Computed values

ruthenium diboride, (100) slab, about 10 Å thick, with Co for the outermost Ru
functional: r2SCAN+rVV10
D(E) averaged from about 0.2 eV below to about 0.2 eV above E$_F$: 0.282 states/eV per atom

Hf3TaS2Se6 (space group P2/m), sheet, 2 layers
functional: r2SCAN+D3(BJ)
remark: doubtful
D(E) averaged from about 0.2 eV below to about 0.2 eV above E$_F$: 0.346 states/eV per atom

Ba$_2$ZnBi$_2$ (space group Ibam)
functional: r2SCAN
average volume per atom: 38 Å³/atom
lab value: volume = 36.96 Å³/atom (200 K, diffraction)

Sc$_2$PAs (space group P6$_3$/mmc)
functional: BEEF-vdW
D(E) averaged from about 0.4 eV below to about 0.4 eV above E$_F$: 0.171 states/eV per atom

VWGe$_4$ (110) (space group C2/m), 12.2 Å film
functional: LDA
D(E) averaged from about 0.2 eV below to about 0.2 eV above E$_F$: 0.582 states/eV per atom

Ta$_5$Mo$_3$ (space group C2/m)
functional: r2SCAN
cell parameter a: 10.30 Å
b: 3.221 Å
unit-cell edge length c: 9.261 Å
volumetric mass density: 14.55 g/cm³
mean distance to the closest neighbouring atom: 2.749 Å
cell angle beta (conventional cell): 117.6 deg

BaGdO$_3$ (space group R$\bar{3}$c)
functional: PBEsol
cell parameter a: 6.155 Å
unit-cell edge length c: 14.79 Å

HfZrS$_2$Te$_2$ (space group C2/m)
functional: rVV10
average volume per atom: 28 Å³/atom

AuCu$_4$ (110) (space group I4/m), 12.4 Å film
functional: PET-OMat-S (machine-learned potential)
γ$_{surf}$: 1.5 J m⁻²
lab value: Cu0.8Au0.2 (alloy): mean surface energy = 1.16 J/m² (1123 K)

Cs$_2$VBr$_6$ (space group Fm$\bar{3}$m), $\mathrm{Pb_{V}}$, 1 in 4
functional: N12-SX
remark: doubtful
theoretical widest DOS gap near the Fermi level E$_F$: 1.399 eV
theoretical highest occupied to lowest unoccupied eigenvalue gap: 1.399 eV

Heusler TiCo2Al (space group Fm-3m)
functional: PBEsol+SOC
magnetic moment per atom: 0.2 Bohr magnetons per atom
lab value: saturation moment per atom = 0.175 μB (L2_1)

Mg$_4$MnSTe$_4$ (space group I$\bar{4}$)
functional: HSE06
theoretical band-gap energy: 2.9 eV

Au$_5$Ag$_4$ (space group I4/mmm), $\mathrm{Hg_{Au}}$ (next to 4 Ag and 8 Au), 1 in 15
functional: r2SCAN
cell parameter a: 8.737 Å
unit-cell edge length c: 4.132 Å
average distance from the dopant site to its 12 nearest neighbors: 2.939 Å
relative variation of the volume per atom: 0.894 %

KH$_3$Cu$_2$P$_2$O$_8$F$_2$ (space group C2/m), $\mathrm{F_{i}}^{0}$, 36-atom cell, from the pure elements
functional: r2SCAN
formation energy: -0.6 eV

NbPtS$_2$Se$_2$ (space group Pm), nanosheet, 1 layer
functional: HSEsol
theoretical band-gap energy: 0.0 eV

Ta$_2$Nb$_2$Mn (space group I4/mmm), $\mathrm{W_{Ta}}$, 1 in 10
functional: r2SCAN
D(E) averaged from about 0.4 eV below to about 0.4 eV above E$_F$: 0.792 states/eV per atom